Calculated properties

compound  space group  case  functional  remark  result  observed
SbOCl  P4/nmm, #129  -  r2SCAN+D3(BJ)  -  ΔHf -1.32 eV/atom  Sb2O2Cl2 (P21/c): formation enthalpy = -179.6 kcal/mol, or -1.298 eV/atom
cubic Cu₃N  -  -  PBEsol+D3(BJ)  without LO-TO splitting  highest optical phonon frequency at Γ 729 cm^-1  Cu3N (cubic anti-ReO3, Pm-3m): highest zone-centre phonon = 629.1 cm⁻¹ (film, FTIR reflectivity and transmissivity)
Zr₅NbN₆  P6̄m2, #187  -  MS-PBEl  -  ΔHf -1.54 eV/atom  -
WAg2Cu  P4/mmm  -  r²SCAN  -  volume 15.3 Å3/atom  -
Ir₃P₃I₅Cl  P31m, #157  -  HSE06+D3(BJ)  -  computed band gap 0.88 eV  -
HfZrCo₂Zn  C2, #5  -  r²SCAN  -  volume 15.4 Å3/atom  -
ZnHg₄S₄Te  I4̄, #82  -  HSE06  -  average electron effective mass 0.06 m_0  -
Cd₃HgZn₂Se₆  Cm, #8  -  PBEsol  -  ΔHf -0.52 eV/atom  -
KCaBr₃  Cmcm, #63  -2.25% biaxial (001) strain at constant perpendicular cell length  PBEsol  -  min. optical phonon freq. at Γ (imag. as negative) 41.20 cm^-1  -
RuCu₂  Immm, #71  -  MACE-MPA-0 (machine-learned potential)  without LO-TO splitting  highest optical phonon frequency at Γ 201 cm^-1  -
Ga2Se3  I41md  +1.2% biaxial strain in the (001) plane  PBEsol+D3(BJ)  -  computed band gap 1.74 eV  unstrained Ga2Se3 (β, Cc): band gap = 1.96 eV (300 K, indirect, electroabsorption)
GeTi2SiSb2  P-4m2  -  PET-OMat-S (machine-learned potential)  without LO-TO splitting  highest optical phonon frequency at Γ 294 cm^-1  -
Cd₆Te₅Se  Cm, #8  -  HSE06  -  min. optical phonon freq. at Γ (imag. as negative) 28.46 cm^-1  -
TaRh₂Al  P4/mmm, #123  -  vdW-DF3-opt1  -  ΔHf -0.81 eV/atom  -
InSe  C2/m, #12  ε_[001] = -3%, uniaxial  HSE06+D3  -  volume 27.6 Å3/atom  -
Sc₂InAlN₄  Pm, #6  ε_[010] = -1%, uniaxial  MACE-MPA-0 (machine-learned potential)  -  volume 13.6 Å3/atom  -